First-principles data

Ti3VMo2Ru2N4 (space group C2, #5) was studied in PET-MAD-S 1.6 (machine-learned potential), where its V/N equals 11.6 Å³/atom.
erbium oxysulfide (space group P-3m1, #164) was studied in DFT-HSE06, where its V/N equals 16.1 Å³/atom.
FeCo2GaC (space group P4/mmm) was studied in MACE-MPA-0 (machine-learned potential), where its V/N equals 10.6 Å³/atom.
Be2SSe (space group P-4m2) was studied in HSE12s, where its V/N equals 15.5 Å³/atom.
beta-MoGe2 (space group I4/mmm) (-3.6% uniaxial strain along [100]) was studied in rSCAN, where its V/N equals 14.8 Å³/atom. As measured, unstrained MoGe2 (Pnma) has a volume of 15.65 Å³/atom (diffraction).
FeGa intermetallic (space group P6/mmm, #191) was studied in vdW-DF-cx, where its V/N equals 14.6 Å³/atom. Measurements on FeGa (R-3m) find a volume of 13.33 Å³/atom (diffraction).
Within DFT-r2SCAN, Zr2TiCo6Ge3 (space group Immm) is found to have a V/N of 13.3 Å³/atom.
GaAl3N3P (space group Amm2, #38) (under 6 GPa) was studied in vdW-DF3-opt2, where its V/N equals 12.5 Å³/atom.
LiRh2Ge (space group Immm) was studied in r²SCAN+rVV10, where its V/N equals 12.5 Å³/atom.
Within PET-MAD-S 1.6 (machine-learned potential), Au2Ag8InSb (gold silver indium antimonide) (space group C2/m, #12) is found to have a V/N of 18.6 Å³/atom.
Within r²SCAN+D3(BJ)-ATM, SbScSe2Te (space group Cm, #8) is found to have a V/N of 28.1 Å³/atom.
ordered Sr0.5Ca0.5 (space group R-3m, #166) was studied in r²SCAN+D3(BJ), where its V/N equals 48.6 Å³/atom.
Within HSE06+D3, Au2SnBr6 (space group R-3) (at 4 GPa) is found to have a V/N of 25.2 Å³/atom.
Within PET-OMAD-S (machine-learned potential), ordered Sc0.75Ga0.25N (space group Cmmm, #65) is found to have a V/N of 10.7 Å³/atom.
Within DFT-r2SCAN, Rh6AsP3 (space group Fmm2) is found to have a V/N of 14.2 Å³/atom.
Ba2SrSO6 (space group Fm-3m, #225) was studied in DFT-PBEsol, where its V/N equals 13.5 Å³/atom.
ordered Sn0.6Si0.3Ge0.1 (space group R3m, #160) (uniaxial strain ∥ [11-20]: +1%) was studied in DFT (LDA), where its V/N equals 27.6 Å³/atom.
ordered Hf0.5Zr1.5P (space group I4mm, #107) was studied in AM05, where its V/N equals 17.7 Å³/atom.
methane (space group I-43m, #217) (under 0.5 GPa) was studied in r²SCAN+D3(BJ) (remark: doubtful: two programs disagree under rVV10), where its V/N equals 8.4 Å³/atom.
Within HISS, Si3P4 (space group Fd-3m) is found to have a V/N of 16.7 Å³/atom.
Within r²SCAN+D3(BJ), ordered Au4Sn0.5Si0.5 (space group P-42m, #111) is found to have a V/N of 19.3 Å³/atom.
Within DFT-PBEsol, CsCl-type RhZr is found to have a V/N of 17.2 Å³/atom. When it is measured, the volume is 17.24 Å³/atom (diffraction).
rhombohedral potassium niobate was studied in PET-OMat-S+D3(BJ) (machine-learned potential), where its V/N equals 13.3 Å³/atom. Experimentally, KNbO3 (P4mm) has a volume of 12.98 Å³/atom (diffraction).
CaRuPb2O6 (calcium ruthenium lead oxide) (space group R-3, #148) was studied in HISS, where its V/N equals 13.6 Å³/atom.